Q: What does r²SCAN give for intermetallic Ba₃Ag₃AuIn₂ (space group Cm, monoclinic) ((100) biaxial strain, ε = -1%)?
A: The lattice constant a is 12.33 Å, the lattice constant b is 4.933 Å, the lattice constant c is 9.492 Å, the density is 7.149 g/cm³, the mean distance to the nearest neighbour is 3.026 Å and the shortest distance from Ag to its first shell of neighbours is 2.814 Å.

Task: estimate the PBEsol result for the thallium lead chloride TlPbCl₃ (space group Pnma, orthorhombic).
Answer: volume 28.3 Å³ per atom

Task: estimate the SCAN result for the cadmium molybdenum nitride CdMoN₂ (space group P6₃mc, hexagonal).
Answer: volume 11.9 Å³ per atom

Measurements on unstrained Y2SiO5 (C2/c) find a volume of 13.83 Å³/atom (diffraction).
Q: What does r²SCAN give for X2-Y₂SiO₅ (space group C2/c, monoclinic) ((010) biaxial strain, ε = +0.5%)?
A: The volume is 13.5 Å³ per atom.

When Cs2LiInCl6 (R-3m) is measured, the volume is 28.02 Å³/atom (diffraction).
Task: estimate the PBEsol result for the cesium lithium indium chloride Cs₂LiInCl₆ (space group Fm3̄m, cubic).
Answer: volume 26.7 Å³ per atom

Task: estimate the PET-MAD-S 1.6 (machine-learned potential) result for intermetallic Ti₂NbAl₉ (space group C2/m, monoclinic).
Answer: lowest optical phonon at the zone centre (negative if imaginary) 128.2 cm⁻¹

Q: What does PBEsol give for ordered ScInSe₁.₅Te₁.₅ (space group Pm, monoclinic) (under 4 GPa)?
A: The volume is 23.3 Å³ per atom.

In experiments on TaIr (Pmma), the volume is 15.47 Å³/atom (diffraction).
Task: estimate the HSE03 result for intermetallic TaIr (space group Cmcm, orthorhombic).
Answer: volume 16.3 Å³ per atom

Task: estimate the GAM result for the magnesium cadmium tin selenide Mg₂CdSnSe₄ (space group Pmm2, orthorhombic).
Answer: volume 25.0 Å³ per atom

Task: estimate the GAM result for the barium vanadium fluoride BaVF₆ (space group R3̄, rhombohedral) (remark: doubtful).
Answer: volume 14.7 Å³ per atom

Task: estimate the r²SCAN result for the cesium potassium palladium silicide CsKPdSi₂ (space group P6̄m2, hexagonal).
Answer: volume 41.1 Å³ per atom

Task: estimate the PBEsol result for Ge₅Si₁₀C (space group P3m1, trigonal).
Answer: density of states within about 0.4 eV of the Fermi level 0.087 states/eV per atom

Task: estimate the PBEsol result for the titanium vanadium oxide TiV₃O₈ (space group Pm, monoclinic) (applied [100]–[010] shear of +2.4%).
Answer: magnetic moment 0.25 μB per atom

Task: estimate the PBEsol result for intermetallic AgCu₅ (space group P2/m, monoclinic).
Answer: volume 12.3 Å³ per atom

Task: estimate the TM result for CrWN2 (space group Cm) (-2.25% biaxial strain in the (001) plane).
Answer: density of states within about 0.4 eV of the Fermi level 0.424 states/eV per atom and largest spin moment on one atom 2.221 μB

Q: What does PET-OMAD-S (machine-learned potential) give for the tin lead silicide Sn₂Pb₇Si (space group Cm, monoclinic)?
A: The formation energy is 0.26 eV per atom.

Q: What does HSE06+D3 give for beta-O (under 1.5 GPa)?
A: The magnetic moment is 1.00 μB per atom.

Q: What does PBEsol give for NbMoCo (space group P2/m)?
A: The theoretical band gap is 0.00 eV.

Q: What does PBEsol give for TiSiGe (space group Fdd2, orthorhombic) (+1% [100] uniaxial strain)?
A: The density of states within about 0.2 eV of the Fermi level is 0.362 states/eV per atom and the uniaxial stress, positive in tension is 2.478 GPa.

Q: What does HSE06 give for RbVS2O8 (space group C2/m) (on the lattice of KVS2O8)?
A: The largest spin moment on one atom is 1.864 μB.

Q: What does HSE12 give for ordered RbMg₀.₅Hg₀.₅F₃ (space group Fm3̄m, cubic)?
A: The theoretical band gap is 5.69 eV.

Task: estimate the PBEsol result for intermetallic Co₃Al₂ (space group P4/mmm, tetragonal) ((001) biaxial strain, ε = +0.5%).
Answer: density of states within about 0.2 eV of the Fermi level 0.710 states/eV per atom, spin polarisation near the Fermi level -30.73 %, largest spin moment on one atom 1.778 μB, magnetocrystalline anisotropy (positive for an easy axis) -0.014 meV/atom, magnetocrystalline anisotropy per volume (positive for an easy axis) -0.203 MJ/m³ and orbital moment of the most magnetic element 0.026 μB

Experiment gives unstrained Ni0.5Pt0.5 (alloy, Fm-3m) an ordered moment of 0.28 μB (for Ni, magnetic diffuse neutron scattering).
Task: estimate the LDA result for CuAu-type NiPt (applied [001]–[100] shear of +3%).
Answer: density of states within about 0.2 eV of the Fermi level 1.772 states/eV per atom, mean Fermi velocity 2.920 10⁵ m/s, spin polarisation near the Fermi level -23.56 %, largest spin moment on one atom 0.460 μB, energy relative to the unstrained cell 4.978 meV/atom and shear stress 4.115 GPa

Q: What does PBEsol give for intermetallic Au₅In₂Sn (space group I4/mmm, tetragonal) (remark: doubtful)?
A: The density of states within about 0.2 eV of the Fermi level is 0.279 states/eV per atom.